| Formula | Symmetry | System | experiment | Theory | Remark | Result |
|---|---|---|---|---|---|---|
| PtNiGeSi | P21, monoclinic | uniaxially strained by -2.25% along [100] | - | PET-OMat-S (machine-learned potential) | - | strain-induced change in total energy 2.176 meV atom⁻¹; σ (uniaxial, tension positive) -2.091 GPa |
| LaCd4 | I4/mmm | - | - | r2SCAN meta-GGA | - | a-axis lattice constant 4.544 Å; cell parameter along the c axis 12.41 Å; density 7.628 g/cc; average nearest-neighbor distance ⟨dNN⟩ 2.936 Å; shortest center-to-vertex distance in the Cd coordination polyhedron 2.735 Å; maximum distance from Cd to its first-shell neighbors 3.213 Å |
| SnSe | Cmcm, orthorhombic | uniaxially strained by -1% along [100] | unstrained SnSe (orthorhombic distorted rock salt): band gap 0.9 eV (300 K, indirect) | HSE06@PBE | - | calculated band-gap energy 0.7 eV |
| Mg3Cd2ZnSe6 | P1 | P1 order with 50% unlike pairs | - | HSE06@PBE | - | calculated band-gap energy 2.5 eV |
| HfSiO4 | I-4m2, tetragonal | +1.5% (001) biaxial strain | unstrained HfSiO4 (amorphous): static permittivity 11 | DFT-LDA | - | static dielectric constant ε0 23 |
| ordered Hf0.5Ti0.5N | P4/mmm, tetragonal | with the lattice vectors of HfZrN2 | - | DFT (PBEsol) | - | K0 182 GPa |
| shandite Co3Sn2S2 | - | - | saturation moment per atom 0.1314 μB (single crystal, magnetisation) | DFT-LDA | - | net spin moment 0.1 μB/atom |
| ScZn2Te3Cl | P-6m2, hexagonal | - | - | DFT (PBEsol) | doubtful: the gap is so narrow that the bands may be crossed or inverted | calculated minimum direct band gap 0.557 eV |
| ordered GaSb0.5As0.5 | Pmn21, orthorhombic | - | - | PBEsol+D3(BJ) | - | V/N 25 A^3/atom |
| Fe6Co | C2/m, monoclinic | - | - | DFT (PBE) | - | spin polarisation near the Fermi level 22.55 %; largest local spin magnetic moment μ_spin 2.474 μB |
| Cd2Zn2Se2TeS | P3 | - | - | PBE+D3(BJ) | doubtful: it includes the strain energy of another functional's geometry | configurational energy (P3m1 ordering taken as zero) -21.66 meV atom⁻¹ |
| In2AlAs2Sb | P3m1, trigonal | pressure: 3 GPa | - | PET-MAD-S 1.6 (machine-learned potential) | without LO-TO splitting | maximum zone-center phonon frequency (no LO-TO splitting) 337 1/cm |
| Sr2ZnWO6 | P21/c, monoclinic | uniaxially strained by +1.5% along [010] | - | PET-MAD-S 1.6 (machine-learned potential) | - | strain-induced change in total energy 1.402 meV atom⁻¹; σ (uniaxial, tension positive) 2.386 GPa |
| NaLiS2 | P63/mmc | +0.8% uniaxial strain along [1-100] | - | DFT (PBEsol) | - | V/N 19 A^3/atom |
| ordered W0.5Mo0.5S1.5Se0.5 | P3m1, trigonal | - | - | r²SCAN+rVV10 | - | V/N 19 A^3/atom |
| KYSn2O6 | Amm2, orthorhombic | pressure: 2.5 GPa | - | GLLB-SC | - | me* 0.28 m_0 |
| ZnMn2Se4 | Fd-3m, cubic | uniaxially strained by +1.5% along [001] | - | DFT (PBEsol) | - | largest local spin magnetic moment μ_spin 3.537 μB; strain-induced change in total energy 0.290 meV atom⁻¹; σ (uniaxial, tension positive) 0.481 GPa |
| SrMg2Bi2 | P-3m1, trigonal | - | - | TPSS | - | calculated minimum direct band gap 0.625 eV |
| Ta3Mo3N4 | P4mm, tetragonal | uniaxially strained by -0.5% along [110] | - | DFT (PBE) | - | V/N 12 A^3/atom |
| ordered Ge0.5Sn0.5Cl2 | - | freestanding sheet, with the lattice vectors of CdSnCl4 | - | HSE03 | - | electron affinity 4.2 eV |
| HfWZr2Si4 | Pm, monoclinic | with the lattice vectors of HfWTi2Si4 | - | revTPSS | - | electronic DOS in a window of about ±0.2 eV centered on the Fermi energy 0.454 states/eV per atom |
| MnFeCo2 | P2/m, monoclinic | - | - | DFT (PBEsol) | doubtful: it includes the strain energy of another functional's geometry | ΔHf 0.1 eV/atom |
| Pb3SnTi2O9 | P4/mmm | - | - | r2SCAN meta-GGA | - | V/N 13 A^3/atom |
| InCuOTe | Pmm2, orthorhombic | pressure: 2 GPa | - | WC | - | electronic DOS in a window of about ±0.2 eV centered on the Fermi energy 0.303 states/eV per atom; Fermi velocity averaged over the Fermi surface 4.143 10⁵ m/s |